compound & symmetry & case & functional & remark & result & measured \\
\hline
Cu2 Ge1 S4 Sr1 & I-42m & - & PBEsol+D3(BJ) & - & average volume per atom 18.8 Å^3/atom & Cu2 Ge1 S4 Sr1 (P32): volume = 20.81 Å³/atom (diffraction) \\
B1 Mg3 N3 & P4/mmm & - & HSE06 hybrid DFT & - & unit cell dimension a 3.076 Å; c 7.859 Å; crystal density 2.807 g/cm3; average nearest-neighbour interatomic distance 1.747 Å; shortest bond length from N to its first coordination sphere 1.338 Å; longest N bond length in the first coordination shell 2.175 Å & B1 Mg3 N3 (tetragonal, high-pressure phase): density = 2.8 g/cm³ (calculated from lattice parameters) \\
C13H10N4S5 & C2 & under an applied pressure of 0.5 GPa & HSE06+D3(BJ) & - & computed bandgap 1.11 eV & - \\
Cu2 Hg1 S2 Se2 Sn1 & Fmm2 & - & r2SCAN meta-GGA & - & longest Cu bond length in the first coordination shell 2.434 Å & - \\
B2 Fe2 Ni1 & P4/mbm & - & EV93 & - & DOS within ~0.2 eV of E_F 0.671 states/eV per atom; spin polarization around the Fermi energy -21.70 %; maximum spin magnetic moment on a single atom 1.841 μB & - \\
Mo1 S2 Te2 Ti1 & P3m1 & - & HSE06+D3(BJ) & doubtful: it includes the strain energy of another functional's geometry & heat of formation -0.81 eV per atom & - \\
MoWPt6Ge8 & R3 & - & MACE-MPA-0 (machine-learned potential) & - & elastic stiffness coefficient c44 34.94 GPa; polycrystalline Poisson's ratio ν (Hill average) 0.434; longitudinal wave velocity of the polycrystalline aggregate 3.265 km s⁻¹; v_t (polycrystal) 1.115 km s⁻¹; elastic-constant Debye temperature T_D 150.5 K & - \\
Ba1 Bi1 F1 Se2 & P4/nmm & - & r2SCAN meta-GGA & doubtful: two programs disagree under PBEsol & m_h* (harmonic average over directions) 0.316 m_e & - \\
C3H12GaN & R3m & under an applied pressure of 4 GPa & BEEF-vdW & - & average volume per atom 8.1 Å^3/atom & C3H12GaN (R3m) at ambient pressure: volume = 9.78 Å³/atom (150 K, diffraction) \\
Re2MoTe6 & P-6m2 & - & rev-vdW-DF2 & - & average volume per atom 26.8 Å^3/atom & - \\
Co1 Pt1 Y2 & P4/mmm & - & PBEsol+DMFT & - & largest screened d-shell local moment in the paramagnetic phase 0.733 μB; maximum instantaneous local moment of a d shell 1.587 μB; quasiparticle mass renormalisation 2.337 & - \\
C2H8N4O3 & P21/c & under an applied pressure of 1.5 GPa & rVV10 & - & m_e* 1.64 m_e & - \\